First-principles data

GGA-PBE run on SrCaTa2O6 (P4/mmm) finished: mean atomic volume = 13.2 A^3/atom
GGA-PBEsol run on SnBiSbS4, 2D sheet finished: avg. NN distance rNN = 2.756 Å, thickness d from the bottommost to the topmost atom = 9.896 Å, unit-cell edge length a = 3.957 Å, d_avg (S site to first-shell neighbours) = 2.822 Å
DFT-LDA run on LiCo3O4 (Cmmm), at 20 GPa finished: net magnetic moment μ = 0.07 μB per atom
PBE+D3(BJ) run on In4Ga3P7 (R3m, rhombohedral) finished: calculated electronic band gap = 0.49 eV
GGA-PBEsol run on ZrHfO4 (P4/mmm, tetragonal) finished: mean atomic volume = 10.8 A^3/atom
GGA-PBEsol run on blue gold (AuIn2), +1% biaxial strain parallel to (001) finished: calculated electronic band gap = 0.00 eV [observed: unstrained AuIn2 (Fm-3m): band gap = 0 eV (a metal, no gap)]
GGA-PBE run on matlockite-type BaFI (P4/nmm) (remark: without LO-TO splitting) finished: highest Γ-point phonon frequency = 237 1/cm
AM05 run on PtNiGeSi (P2_1/m, monoclinic), +3% [010] uniaxial strain finished: mean atomic volume = 14.2 A^3/atom